With HSE06, we obtain for CsCuC2 (space group P42/mmc) a mean atomic volume of 28.8 Å³ per atom.
Calculations on MoHf<sub>3</sub>C<sub>4</sub> (space group I4/mmm) with PBEsol yield a density of states within about 0.2 eV of the Fermi energy of 0.344 states/eV per atom, a G<sub>VRH</sub> of 200.9 GPa, a VRH-averaged elastic modulus E of 484.2 GPa, an elastic stiffness coefficient c<sub>11</sub> of 604.0 GPa, an elastic stiffness coefficient c<sub>12</sub> of 113.4 GPa and an elastic stiffness coefficient c<sub>13</sub> of 109.7 GPa.
Calculations on PtTaSi (space group Pnma) (+1.5% (001) biaxial strain) with LDA yield a density of states within about 0.4 eV of the Fermi energy of 0.517 states/eV per atom.
Calculations on Al<sub>3</sub>Fe<sub>4</sub>Ge (space group P4/mmm) with HSE06 (remark: doubtful: the cells may be in different spin or electronic states, so their differences needn't come from the stated change) yield a density of states within about 0.2 eV of the Fermi energy of 0.159 states/eV per atom, a spin polarization near the Fermi level of -5.53 % and a max. atomic spin moment m<sub>s</sub> of 1.369 μB.
Experimentally, WAlO4 (C2/m) has a volume of 9.78 Å³/atom (diffraction). With r2SCAN, we obtain for WAlO4 (space group P21/c) a mean atomic volume of 10.1 Å³ per atom.
Calculations on AlIn<sub>5</sub>N<sub>4</sub>P<sub>2</sub> (space group R3) with rMS-RPBEl yield a density of states within about 0.4 eV of the Fermi energy of 0.101 states/eV per atom.
Calculations on URbO<sub>3</sub>Cl (space group P2<sub>1</sub>/m) (under uniaxial strain of +3% in the [100] direction) with HSE06 yield a calculated bandgap energy of 3.82 eV.
With optB86b-vdW, we obtain for Cr<sub>6</sub>C<sub>5</sub> (space group C2/m) a density of states within about 0.4 eV of the Fermi energy of 1.007 states/eV per atom.
With PBEsol, we obtain for In<sub>4</sub>HfSc (space group F-43m) a ΔE<sub>f</sub> of -0.06 eV/atom.
Calculations on MnMoAs (space group P4/nmm) (under uniaxial strain of -1.5% in the [100] direction) with PBEsol yield a density of states within about 0.4 eV of the Fermi energy of 0.734 states/eV per atom, a max. atomic spin moment m<sub>s</sub> of 2.864 μB, an energy relative to the unstrained structure of 0.459 meV atom⁻¹ and a σ (uniaxial, tension positive) of -0.620 GPa.
With PBEsol, we obtain for NiRh<sub>6</sub>Mg (space group C2/m) a lattice constant a of 8.449 angstrom, a b of 3.772 angstrom, a lattice constant c of 7.570 angstrom, a density of 10.79 g cm⁻³, a mean nearest-neighbour distance of 2.630 angstrom and a β (conventional cell) of 116.6 degrees.
Calculations on RbCsBr<sub>2</sub>I<sub>4</sub> (space group R-3m) with HSE06 yield a calculated bandgap energy of 2.56 eV.
Calculations on OsC<sub>4</sub>O<sub>4</sub> (space group Ibam) with CAM-B3LYP yield a calculated minimum direct energy gap of 5.998 eV.
With SCAN, we obtain for Mg<sub>8</sub>SeTe<sub>7</sub> (space group Pmm2) (uniaxial strain ∥ [010]: +4.5%, transverse dimensions constant) an electron band mass of 0.21 mₑ.
Calculations on Na5H4F (space group R-3m) (-0.5% biaxial strain in the (0001) plane) with PBEsol yield a mean atomic volume of 13.3 Å³ per atom.
Calculations on ZnMgGe (space group P6<sub>3</sub>/mmc) with PBEsol yield a density of states within about 0.2 eV of the Fermi energy of 0.247 states/eV per atom.
With PET-MAD-S 1.6 (machine-learned potential), we obtain for Ag<sub>2</sub>CaBaTe<sub>2</sub>F<sub>2</sub> (space group P4mm) a bulk modulus B of 51 GPa.
Calculations on Au<sub>3</sub>AgPd<sub>4</sub>V<sub>4</sub> (space group C2) with PBEsol (remark: doubtful) yield a lattice constant a of 9.125 angstrom, a b of 8.241 angstrom, a lattice constant c of 4.747 angstrom, a density of 12.56 g cm⁻³, a mean nearest-neighbour distance of 2.694 angstrom and a β (conventional cell) of 100.4 degrees.
With r2SCAN, we obtain for In<sub>2</sub>CoFe<sub>4</sub> (space group R-3m) (under uniaxial strain of -1.5% in the [0001] direction) a calculated bandgap energy of 0.00 eV.
With PET-OMAD-S (machine-learned potential), we obtain for Hf<sub>2</sub>CS MAX phase (-2% (0001) biaxial strain) an energy relative to the unstrained structure of 12.46 meV atom⁻¹ and an average in-plane stress (σ<sub>xx</sub> + σ<sub>yy</sub>)/2 (tensile > 0) of -7.038 GPa.
Calculations on LaGa2 (space group P6/mmm) (+1% uniaxial strain along [1-100]) with HSE06 (remark: without LO-TO splitting) yield a highest phonon wavenumber at q = 0 (without LO–TO splitting) of 247 cm^-1.
Calculations on W<sub>4</sub>Cr<sub>5</sub> (space group P-3m1) with OFR2 yield a mean atomic volume of 13.3 Å³ per atom.
Calculations on GaMo<sub>2</sub>C (space group P-6m2) (strained +0.75% in shear between [1-100] and [11-20]) with r2SCAN yield an avg. Fermi velocity v<sub>F</sub> of 3.747 10⁵ m/s, an energy relative to the unstrained structure of 0.234 meV atom⁻¹ and a shear stress τ of 0.635 GPa.
With mBEEF, we obtain for RuMnBr<sub>6</sub> (space group C2/m) a calculated bandgap energy of 0.00 eV.